Computed values

Compound	Space group	Case	Method	Remark	Result	measured
triclinic CoPt2Ni intermetallic	P-1	-	DFT-LDA	-	density of states within about 0.4 eV of the Fermi level 1.331 states/eV per atom; spin polarisation near the Fermi level -56.08 %; largest spin moment on one atom 1.804 μB	-
orthorhombic HfTaWMo intermetallic	Cmm2	-	AM05	-	density of states within about 0.2 eV of the Fermi level 0.979 states/eV per atom; mean Fermi velocity 4.451 10⁵ m/s	-
rhombohedral potassium tin phosphide (KSnP)	R3m	-	HSE06 hybrid DFT	-	theoretical smallest direct gap 1.548 eV; hole mass (harmonic mean over directions) 0.431 m_e	-
K4SiCN4	C2/m	-	r2SCAN meta-GGA	-	volume 20.0 Å³/atom	-
tetragonal Cu2YGeP	I4mm	-	HSE12s	-	theoretical band gap 0.00 eV	-
tetragonal TaNb6Pd intermetallic	I4/mmm	-	DFT (PBEsol)	-	bulk modulus 194 GPa	-
orthorhombic molybdenum phosphide (MoP)	Pnma	-	HSE06 hybrid DFT	without LO-TO splitting	highest zone-center phonon frequency 428 cm-1	MoP (P-6m2): highest zone-centre phonon = 409 cm⁻¹ (single crystal, Raman at room temperature)
LiCaSeCl	R3m	-	r2SCAN meta-GGA	-	volume 30.0 Å³/atom	-
ZrGeSb	P4/nmm	+2% uniaxial strain along [001]	DFT (PBEsol)	-	volume 20.8 Å³/atom	-
KMgCuSe2	P2/c	-	MS-B86bl	-	formation energy -0.92 eV/atom	-
cubic W3Ir intermetallic	Pm-3n	-	DFT-LDA	-	lowest optical phonon at the zone centre (negative if imaginary) 89.76 cm⁻¹	-
Ca3In3S3ICl2	Cm	-	evGW0@r²SCAN	-	theoretical band gap 3.39 eV	-
rhombohedral potassium sodium bismuth bromide (KNa2BiBr6)	R3	-0.8% (0001) biaxial strain	MACE-MPA-0 (machine-learned potential)	without LO-TO splitting	highest zone-center phonon frequency 161 cm-1	-
tetragonal barium palladium hydride (Ba2PdH4)	I4/mmm	-	r2SCAN meta-GGA	-	volume 17.8 Å³/atom	-
tetragonal sodium tantalum nitride (NaTaN2)	I-42d	-	DFT (PBEsol)	-	volume 15.5 Å³/atom	-
rhombohedral Cd4Se3Te	R-3m	-	r2SCAN meta-GGA	-	lowest optical phonon at the zone centre (negative if imaginary) 26.28 cm⁻¹	-
tetragonal AlPtNiZn intermetallic	I-4m2	-	DFT (PBEsol)	-	density of states within about 0.2 eV of the Fermi level 0.310 states/eV per atom; mean Fermi velocity 7.646 10⁵ m/s; shear modulus (Hill average) 69.30 GPa; Young's modulus (Hill average) 185.3 GPa; elastic constant C11 254.9 GPa; elastic constant C12 139.2 GPa	-
tetragonal IrCuZnAl intermetallic	I-4m2	-	HSE06 hybrid DFT	-	bulk modulus 169 GPa	-
cubic calcium scandium niobium oxide (Ca2ScNbO6)	Fm-3m	-	DD-r²SCANH	-	theoretical band gap 5.01 eV	-
ScZrSi2Sb2	P4mm	-	DFT (PBEsol)	-	volume 19.9 Å³/atom	-
cubic RuNiAg2 intermetallic	Fm-3m	-	DFT (PBEsol)	-	density of states within about 0.2 eV of the Fermi level 0.669 states/eV per atom; mean Fermi velocity 2.942 10⁵ m/s; spin polarisation near the Fermi level -46.03 %; elastic constant C11 160.8 GPa; elastic constant C12 173.6 GPa; elastic constant C44 111.4 GPa	-
BeCd3Se2Te2	Cmm2	-	revPBE0	-	theoretical smallest direct gap 2.476 eV	-
In2AlBAs4	Amm2	at 1 GPa	PET-OMAD-S (machine-learned potential)	without LO-TO splitting	highest zone-center phonon frequency 540 cm-1	-
tetragonal MgZr2In3 intermetallic	P4/mmm	-	r2SCAN meta-GGA	-	density of states within about 0.4 eV of the Fermi level 0.502 states/eV per atom; highest zone-centre vibration of the computed cell 226.7 cm⁻¹	-